{"compound": "Na3PtGa3O8", "space_group": "R-3m, #166", "method": "DFT-r2SCAN", "r2SCAN gap without the coupling [eV]": 3.05}
{"compound": "C13H12BrCl2NO5", "space_group": "P-1", "method": "DFT-r2SCAN", "r2SCAN gap without the coupling [eV]": 2.99}
{"compound": "α-nitrogen", "space_group": "Pa-3, #205", "method": "DFT-r2SCAN", "r2SCAN gap without the coupling [eV]": 8.00, "measured": "N2 (Pa-3): optical gap 8.5 eV (film, 6 K, VUV absorption)"}
{"compound": "RbLiPb2Cl6", "space_group": "R3, #146", "method": "DFT-r2SCAN", "r2SCAN gap without the coupling [eV]": 3.74}
{"compound": "K2GeSe3", "space_group": "C2/m, #12", "method": "DFT-r2SCAN", "r2SCAN gap without the coupling [eV]": 1.69}
{"compound": "KAgS", "space_group": "Pnma, #62", "method": "DFT-r2SCAN", "r2SCAN gap without the coupling [eV]": 2.57}
{"compound": "Y2Ge2O7", "space_group": "P43212", "method": "DFT-r2SCAN", "r2SCAN gap without the coupling [eV]": 4.70}
{"compound": "C8H10N4", "space_group": "P2_1/c, #14", "method": "DFT-r2SCAN", "r2SCAN gap without the coupling [eV]": 3.08}
{"compound": "KMo2O2F9", "space_group": "P2/c, #13", "method": "DFT-r2SCAN", "r2SCAN gap without the coupling [eV]": 4.04}
{"compound": "double perovskite Cs2CuSbBr6", "method": "DFT-r2SCAN", "r2SCAN gap without the coupling [eV]": 0.48}
{"compound": "SrAlSiH", "space_group": "P3m1, #156", "method": "DFT-r2SCAN", "r2SCAN gap without the coupling [eV]": 0.90, "measured": "band gap 0.63 eV (powder, optical absorption)"}
{"compound": "BaSrCdSbP", "space_group": "Cmc2_1, #36", "method": "DFT-r2SCAN", "r2SCAN gap without the coupling [eV]": 0.78}
{"compound": "AgGaGeS4", "space_group": "I-4", "method": "DFT-r2SCAN", "r2SCAN gap without the coupling [eV]": 2.32, "measured": "AgGaGeS4 (Fdd2): band gap 2.8 eV"}
{"compound": "Al2WO6", "space_group": "P42/mnm", "method": "DFT-r2SCAN", "r2SCAN gap without the coupling [eV]": 2.01}
{"compound": "C12H17FN2O3", "space_group": "P-1, #2", "method": "DFT-r2SCAN", "r2SCAN gap without the coupling [eV]": 3.18}
{"compound": "C28H18N4O2", "space_group": "P-1, #2", "method": "DFT-r2SCAN", "r2SCAN gap without the coupling [eV]": 1.38}